{"compound": "Cr-Pd compound CrPd8", "space_group": "I4/mmm", "system": "non-spin-polarized", "method": "r2SCAN", "density of states within about 0.4 eV of the Fermi energy [states/eV per atom]": 1.496}
{"compound": "Mn-Co-In compound MnCo2In", "space_group": "Fm-3m", "system": "constrained to the MnCo2Al lattice", "method": "r2SCAN", "elastic stiffness constant C12 [GPa]": 265.1, "elastic stiffness constant C44 [GPa]": 187.0, "largest single-site spin moment (m_max) [μ_B]": 3.004, "isotropic Poisson ratio (VRH)": 0.326, "polycrystalline P-wave velocity [km s⁻¹]": 6.678, "aggregate shear-wave velocity VS [km s⁻¹]": 3.397}
{"compound": "magnesium vanadium oxide MgV2O4", "space_group": "Cmcm", "method": "optPBE-vdW", "remark": "not the ground state", "density of states within about 0.4 eV of the Fermi energy [states/eV per atom]": 0.608, "spin polarization near the Fermi level [%]": 77.76, "largest single-site spin moment (m_max) [μ_B]": 1.461, "experiment": "MgV2O4 (tetragonally distorted spinel, I-4m2): ordered moment = 0.47 μB (for V, neutron diffraction)"}
{"compound": "VTl2Cl5Br", "space_group": "I4mm", "method": "MS-B86bl", "remark": "doubtful: it includes the strain energy of another functional's geometry", "formation energy per atom [eV atom⁻¹]": -0.98}
{"compound": "AgScS2", "space_group": "P3m1", "method": "WC", "effective mass of electrons [m_e]": 0.82}
{"compound": "zirconium titanium chromium nitride Zr4TiCrN6", "space_group": "C2/m", "method": "PBEsol", "formation energy per atom [eV atom⁻¹]": -1.49}
{"compound": "stannic sulfide", "space_group": "R-3m", "system": "-2.4% [1-100] uniaxial strain", "method": "r2SCAN", "calculated Eg (direct) [eV]": 1.687, "experiment": "unstrained SnS2 (CdI2 type, P-3m1): smallest direct gap = 2.88 eV (single crystal, forbidden direct transitions, optical absorption)"}
{"compound": "potassium mercury telluride KHgTe", "space_group": "C2/m", "method": "PBEsol", "bulk modulus B [GPa]": 21}